DFT results

monoclinic SSb2Te2 [C2/m, No. 12] by PBE+D3(BJ) => lattice constant a 19.95 Å, lattice parameter b 4.144 Å, unit-cell parameter c 7.120 Å, volumetric mass density 6.017 g cm⁻³, mean nearest-neighbour distance 2.822 Å, β angle of the conventional unit cell 95.45 degrees
monoclinic As5In8Sb3 [Pm, No. 6], under biaxial strain of +3% in the (100) plane by PET-OMat-S (machine-learned potential) => atomic volume 33.5 A^3/atom
orthorhombic CsF6GaNi [Imma, No. 74] by PBE+U => largest local spin magnetic moment μ_spin 1.840 μB
trigonal CdSSeZn [P3m1, No. 156] by PET-OMAD-S+D3(BJ) (machine-learned potential) => formation energy per atom -0.60 eV per atom
Ga4TeSe2S [P3m1] by PBE+D3(BJ) => atomic volume 25.1 A^3/atom
GeO2 [I4/m] by PBE+D3(BJ) => volumetric mass density 4.958 g cm⁻³, mean nearest-neighbour distance 1.896 Å, lattice constant a 9.839 Å, unit-cell parameter c 2.895 Å, shortest Ge nearest-neighbor distance 1.888 Å; vs experiment: GeO2 (phase not stated): density 4.25 g/cm³
Ti2VS2Se4 [P3m1], +1.5% uniaxial strain along [1-100] by PBE+D3(BJ) => atomic volume 19.3 A^3/atom
HfS4V, 2D slab, uniaxial ΔL/L0 = +1.6% along the in-plane direction orthogonal to a shortest lattice vector by GGA-PBE => total magnetic moment per atom 0.17 μB/atom
body-centered tetragonal carbon by GGA-PBE => atomic volume 6.1 A^3/atom; vs experiment: C (Fd-3m): volume 5.67 Å³/atom (diffraction)
hexagonal C4Mn2Rh3 [P63/mmc, No. 194] by GGA-PBE => formation energy per atom 0.43 eV per atom
cubic Al3Mn [Pm-3m, No. 221] by r²SCAN (remark: doubtful) => atomic volume 14.9 A^3/atom
monoclinic B2GaN2Sb [Cm, No. 8] by r²SCAN => electronic DOS in a window of about ±0.2 eV centered on the Fermi energy 0.229 states/eV per atom
VS2, sheet, on the lattice of WS2 by GGA-PBE => valence band maximum below the vacuum level 5.94 eV
orthorhombic Ga4PSb3 [Pmm2, No. 25] by GGA-PBEsol => formation energy per atom -0.16 eV per atom
tetragonal BiLuPt [P42/mmc, No. 131] by GGA-PBEsol => atomic volume 24.7 A^3/atom
MoS2Se2W, 2D slab by GGA-PBEsol => conduction band minimum below the vacuum level 3.94 eV
cubic InLa [Pm-3m, No. 221], lattice parameters set to ThLa values by PET-OMat-S (machine-learned potential) (remark: without LO-TO splitting) => top zone-centre optical mode 72 cm-1
trigonal AsS9Sb2Tl9 [P3m1, No. 156], under biaxial strain of +3% in the (11-20) plane by HSE06@PBE => calculated bandgap energy 2.22 eV
cubic CsPbCl3 [Pm-3m] by HSE06@PBE => calculated bandgap energy 2.92 eV
CdZnSe2 [P3m1], +0.5% biaxial strain in the (0001) plane by PET-MAD-S 1.6 (machine-learned potential) => lowest zone-center optical phonon frequency (negative if imaginary) 44.58 cm-1
Ba2ZrHfO6 [P4/mmm] by RPBE => formation energy per atom -3.29 eV per atom
tetragonal Ba2O6TiZr [P4mm, No. 99], under biaxial strain of -3.6% in the (001) plane by MACE-MPA-0+D3(BJ) (machine-learned potential) => atomic volume 13.9 A^3/atom
Cd4S3Te [P3m1], -3.6% biaxial strain in the (0001) plane by PBEsol0 => calculated bandgap energy 0.77 eV
TiNb2N3 [Immm], -1% uniaxial strain along [001] by MACE-MPA-0 (machine-learned potential) => atomic volume 10.5 A^3/atom
bismuth telluroiodide, 2D slab by GGA-PBEsol (remark: doubtful) => valence band maximum below the vacuum level 5.58 eV
tetragonal S4TiZr [P-4m2, No. 115] by PET-MAD-S 1.6 (machine-learned potential) => atomic volume 20.0 A^3/atom
Ag5Cl4Br [C2/m], +1.5% biaxial strain in the (001) plane by vdW-DF-cx => calculated min. direct gap 1.274 eV
Zn2SnGeO6 [R3] by MACE-MPA-0+D3(BJ) (machine-learned potential) => formation energy per atom -1.75 eV per atom
HfWO4 [Pc] by GGA-PBE => lattice constant a 5.207 Å, lattice parameter b 4.927 Å, unit-cell parameter c 5.533 Å, volumetric mass density 10.09 g cm⁻³, mean nearest-neighbour distance 1.992 Å, β angle of the conventional unit cell 98.75 degrees
monoclinic Al3CoCuNi [Pm, No. 6], under biaxial strain of -1.5% in the (010) plane by GGA-PBEsol => longest Al–neighbour distance in the first coordination sphere 3.011 Å, perpendicular strain ε⊥ along the (010) normal 2.040 %
Pt3Zn3Sn2 [Pm], +0.8% uniaxial strain along [010] by GGA-PBE => lattice constant a 5.613 Å, lattice parameter b 4.051 Å, unit-cell parameter c 7.097 Å, volumetric mass density 11.14 g cm⁻³, mean nearest-neighbour distance 2.592 Å, d_min(Sn–first shell) 2.625 Å
rhombohedral Cd2IP [R3m, No. 160], under biaxial strain of -0.5% in the (0001) plane by DFT-LDA (remark: doubtful: the gap is so narrow that the bands may be crossed or inverted) => calculated bandgap energy 0.04 eV